First-principles data

Within HSE06 hybrid DFT, ZnWO4 (space group P2/c) (at 20 GPa) is found to have a volume of 10.0 Å³/atom. Measurements on ZnWO4 (P2/c) at ambient pressure find a volume of 11.07 Å³/atom (293 K, diffraction).
HfK2HF5 (space group Amm2) (P = 4 GPa) was studied in PET-OMat-S (machine-learned potential), where its volume equals 13.0 Å³/atom.